Computed values

BaMnIrAs2 (I-4m2, No. 119); SevenNet-0 (machine-learned potential) (remark: without LO-TO splitting); ω_max(Γ): 207 cm-1
ordered AlSb0.75As0.25 (P-43m, No. 215); GGA-PBE; reciprocal of the direction-averaged inverse hole effective mass: 0.164 mₑ; VRH shear modulus G: 30.81 GPa; Young's modulus (Voigt–Reuss–Hill average): 77.41 GPa; c11: 81.90 GPa; c12: 38.38 GPa
ordered HgSe0.5Te0.5 (R3m, No. 160), under 6 GPa pressure; MACE-MPA-0 (machine-learned potential) (remark: without LO-TO splitting); ω_max(Γ): 162 cm-1
In2GaAlN4 (P3m1, No. 156), uniaxially strained by -1.2% along [0001]; GGA-PBEsol; lattice constant a: 3.344 Å; unit cell dimension c: 10.81 Å; D_calc: 6.065 g cm⁻³; mean nearest-neighbor separation: 1.984 Å; smallest first-neighbour distance of nitrogen: 1.878 Å; largest N–ligand distance in the first coordination shell: 2.173 Å
Ga2AlP3 (P3m1); rSCAN (remark: doubtful: it includes the strain energy of another functional's geometry); heat of formation: -0.60 eV per atom
Fe2Ni2O (Cmmm, No. 65); DFT-LDA; magnetic moment: 1.43 μB per atom
CsCdF2I (Pmmm); PBE0@PBE; theoretical E_g (direct): 4.006 eV
HfVO4 (P21); GGA-PBEsol (remark: doubtful: it includes the strain energy of another functional's geometry); heat of formation: -2.96 eV per atom
MgNb2O6 (P42/mnm), -0.5% biaxial strain in the (001) plane; GGA-PBEsol; strain perpendicular to the (001) plane: 0.330 %
Ag2S (Fm-3m, No. 225); B3LYP (remark: doubtful: the k-mesh, or the interpolation on it, may be too coarse); theoretical band-gap energy: 0.42 eV; vs experimental value: Ag2S (α, monoclinic): band gap 1.0 eV (298 K, approximate)
Er3Co6Al2 (Im-3m, No. 229); GGA-PBE; heat of formation: -0.36 eV per atom
CoAg (P3m1, No. 156), ferromagnetically ordered; rSCAN; magnetic moment: 0.92 μB per atom
Pb2CuTeO6 (I4/m, No. 87), +2% biaxial strain parallel to (001), zero out-of-plane strain; PBE+U; electron effective mass m*: 1.69 mₑ
SrB6 (Pm-3m, No. 221); CHGNet 0.3.0 (machine-learned potential) (remark: without LO-TO splitting); ω_max(Γ): 1080 cm-1
monoclinic CoGe (C2/m, No. 12), shear strain of +3% between the [010] and [100] directions; vdW-DF-cx; average DOS within approximately ±0.2 eV of the Fermi level: 0.587 states/eV per atom
Ti2Pt2SiGe (P-4m2, No. 115), uniaxially strained by -3.6% along [100]; AM05; theoretical E_g (direct): 0.640 eV
GaAlNP (Pmm2, No. 25), uniaxially strained by -0.75% along [100]; GGA-PBEsol; V/N: 15.0 A^3/atom
A-type Eu2O3; GGA-PBEsol; magnetic moment: 2.40 μB per atom
Mg3Cd3S4Se2 (Cm, No. 8), shear strain of +2.25% between the [010] and [001] directions; AM05; reciprocal of the direction-averaged inverse hole effective mass: 0.498 mₑ
Mg2TiSiO6 (R3, No. 146); MACE-MPA-0 (machine-learned potential); bulk modulus B: 168 GPa
Co3PdB2 (Fmm2, No. 42), ferromagnetically ordered; RPBE; magnetic moment: 0.51 μB per atom
La2NCl3 (Ibam, No. 72); HSE06@PBE; theoretical band-gap energy: 4.70 eV
KCdF3 (Pm-3m), on the lattice of KZnF3; HSE06@PBE; theoretical E_g (direct): 8.361 eV
ordered In0.5Ga0.5O (Pna21, No. 33); rev-vdW-DF2; V/N: 16.1 A^3/atom
MgHfSi2O7 (C2, No. 5), -2.4% (010) biaxial strain; GGA-PBE; lattice constant a: 6.421 Å; unit cell dimension b: 8.705 Å; unit cell dimension c: 4.646 Å; D_calc: 4.882 g cm⁻³; mean nearest-neighbor separation: 1.710 Å; smallest first-neighbour distance of hafnium: 2.057 Å
orthorhombic Ag3Sn, +1.6% (001) biaxial strain; GGA-PBEsol; V/N: 18.5 A^3/atom; vs experimental value: unstrained Ag3Sn (Pmmn): volume 18.49 Å³/atom (diffraction)
HfZrTi2O8 (Pm, No. 6), uniaxially strained by +2% along [001]; MACE-MPA-0+D3(BJ) (machine-learned potential); V/N: 19.2 A^3/atom
SnSiWO6 (R3); DFT-LDA (remark: doubtful: it includes the strain energy of another functional's geometry); heat of formation: -2.27 eV per atom
MgGe2PbO5 (P3m1, No. 156); rVV10; lattice constant a: 3.359 Å; unit cell dimension c: 13.91 Å; D_calc: 5.579 g cm⁻³; mean nearest-neighbor separation: 2.121 Å; smallest first-neighbour distance of magnesium: 1.939 Å; largest Mg–ligand distance in the first coordination shell: 1.939 Å
HfSi3O8 (P2, No. 3), -1.5% (001) biaxial strain; DFT-LDA (remark: doubtful); reciprocal of the direction-averaged inverse hole effective mass: 1.849 mₑ
Cd5ZnS3Se3 (P3m1, No. 156), +1% (0001) biaxial strain; HSE06@PBE; theoretical E_g (direct): 1.517 eV
Ga7AlN2As6 (R3m, No. 160); GFN1-xTB (tight binding); V/N: 20.9 A^3/atom